We ran HSE06 hybrid DFT on marcasite-type osmium diantimonide and found that its calculated smallest valence-to-conduction band separation at the same k-point is 1.44 eV. We ran HSE06 hybrid DFT on SrMgGe (Pnma, no. 62) and found that its calculated smallest valence-to-conduction band separation at the same k-point is 0.38 eV. We ran PBE0 on Ba3LuSb2O9 (Immm, no. 71) and found that its calculated smallest valence-to-conduction band separation at the same k-point is 3.85 eV and its ρ_calc is 7.30 g/cm³. When CsNbWO6 (Imma, no. 74) is calculated with HSE06 hybrid DFT, the calculated smallest valence-to-conduction band separation at the same k-point is 4.41 eV, the calculated band-gap energy (incl. SOC) is 4.03 eV, the ρ_calc is 6.02 g/cm³ and the E_compound − E_competing phases is -20 meV per atom. Experiment gives CsNbWO6 (alloy, Fd-3m) a band gap of 3.5 eV (diffuse reflectance).